First-principles data

* AlB7P8 [P-6m2, no. 187], P = 4 GPa: PBE+D3(BJ) cell length a 6.550 Å, unit-cell parameter c 6.292 Å, crystallographic density D_x 2.490 g cm⁻³, mean NN distance 1.870 Å, shortest Al–neighbor distance in the first coordination shell 2.096 Å, distance from aluminum to the furthest atom in its first coordination sphere 2.096 Å
* cementite (Fe3C) [Pnma], +2% uniaxial strain along [001]: GGA-PBE cell length a 5.027 Å, lattice constant b 6.698 Å, unit-cell parameter c 4.592 Å, crystallographic density D_x 7.714 g cm⁻³, mean NN distance 1.996 Å, shortest C–neighbor distance in the first coordination shell 1.979 Å; vs experiment: Fe3C (Pnma): a = 5.085, b = 6.736, c = 4.514 Å (20 K, diffraction, on the paper's own axes); unstrained Fe3C (Pnma): density = 7694 kg/m³ (298 K)
* In3NAs2 [Imm2, no. 44], +2% biaxial strain parallel to (001): GGA-PBEsol cell length a 4.101 Å, lattice constant b 12.47 Å, unit-cell parameter c 5.500 Å, crystallographic density D_x 6.003 g cm⁻³, mean NN distance 2.334 Å, shortest As–neighbor distance in the first coordination shell 2.608 Å
* ZrTiN2 [P4/mmm], -1.5% uniaxial strain along [001]: GGA-PBEsol cell length a 3.123 Å, unit-cell parameter c 4.329 Å, crystallographic density D_x 6.573 g cm⁻³, mean NN distance 2.165 Å, shortest Ti–neighbor distance in the first coordination shell 2.165 Å, distance from titanium to the furthest atom in its first coordination sphere 2.208 Å
* AgIn [P-6m2]: r²SCAN cell length a 3.200 Å, unit-cell parameter c 4.638 Å, crystallographic density D_x 8.991 g cm⁻³, mean NN distance 2.965 Å
* HfCl4 [P2/c, no. 13], +0.75% biaxial strain parallel to (001): PBE+D3(BJ) cell length a 6.354 Å, lattice constant b 7.443 Å, unit-cell parameter c 6.168 Å, crystallographic density D_x 3.856 g cm⁻³, mean NN distance 2.376 Å, shortest Cl–neighbor distance in the first coordination shell 2.308 Å; vs experiment: HfCl4 (P2/c): a = 6.327, b = 7.377, c = 6.2 Å (diffraction, on the paper's own axes); unstrained HfCl4 (P2/c): density = 3.9 g/cm³
* rock-salt ScAs: GGA-PBE cell length a 5.489 Å, crystallographic density D_x 4.815 g cm⁻³, mean NN distance 2.744 Å; vs experiment: a = 5.487 Å (NaCl type)
* NbMn2 [P63/mmc], spins ferromagnetic: GGA-PBE cell length a 4.810 Å, unit-cell parameter c 7.886 Å, crystallographic density D_x 8.525 g cm⁻³, mean NN distance 2.510 Å; vs experiment: NbMn2 (C14, P63/mmc): a = 4.87, c = 7.97 Å